Calculated properties

At the GGA-PBE level, InTi₂N MAX phase shows a calculated bandgap of 0.00 eV. Measurements on InTi2N (P63/mmc) find a band gap of 0 eV (Cr2AlC type, a metal, no gap).

At the r2SCAN+U level, orthorhombic MnPrO₃ (remark: 4f levels left out) shows a calculated bandgap of 0.00 eV. Experimentally, MnPrO3 (Pnma) has a band gap of 1.0 eV (perovskite, 30 K, pump-probe reflectance action spectrum).

At the r2SCAN meta-GGA level, TiV2C3 in P63/mmc shows a magnetization M of 0.00 μB/atom.

According to r2SCAN meta-GGA, WGdB₄ in No. 191 has a D_calc of 10.48 g/cm^3, an atomisation energy per atom of 6.57 eV/atom and a N(EF) of 0.26 per eV per atom.

According to GGA-PBE, NiSnF6 in R-3 has a volume of 14.1 Å3/atom. Experimentally, NiSnF6 (R-3) has a volume of 13.18 Å³/atom (diffraction).

According to r2SCANh, Ba₂Se₂O₇ in No. 11 has a formation energy per atom of -1.94 eV/atom.

According to r2SCAN+rVV10, barium titanium sulfide (BaTiS₃) in No. 221 has a magnetization M of 0.00 μB/atom.

At the r2SCAN meta-GGA level, Cr₃CAs in No. 140 shows a magnetization M of 0.01 μB/atom.